Computed values

A sheet of Zn2PI (two layers, parallel, I over P) was studied in PBE+D3 (remark: doubtful), where its electron affinity (EA) equals 3.68 eV.
tetragonal CNNbZr in P4mm, #99 (superlattice period 2 + 2) was studied in PET-OMAD-S (machine-learned potential), where its bulk modulus B equals 248 GPa.
Within r2SCAN, tetragonal GeO2 (remark: doubtful: it includes the strain energy of another functional's geometry) is found to have a formation energy from the elements of -1.85 eV per atom. Experimentally, it has a formation enthalpy of -580.2 kJ/mol (crII, 298.15 K).
Within SCAN, cubic V in Im-3m, #229 is found to have a cell volume per atom of 13.1 Å³ per atom. In experiments on V (Im-3m), the volume is 13.94 Å³/atom (diffraction).
Within LDA, tetragonal AlAsGaP in P-4m2, #115 (superlattice period 2 + 2) is found to have a cell volume per atom of 21.2 Å³ per atom.
A sheet of Ga2TeSe (two layers, parallel, Se over a hollow) was studied in PBE+D3(BJ), where its interlayer binding energy of the bilayer equals 0.297 J/m2.
A sheet of AlCdInS4 (bilayer, one layer rotated by 180°, S over deeper-lying S) was studied in PBE+D3(BJ), where its interlayer binding energy of the bilayer equals 0.281 J/m2.
Within vdW-DF-cx, PdBrCl in R3m (1 + 1 superlattice) is found to have a formation energy from the elements of -0.48 eV per atom.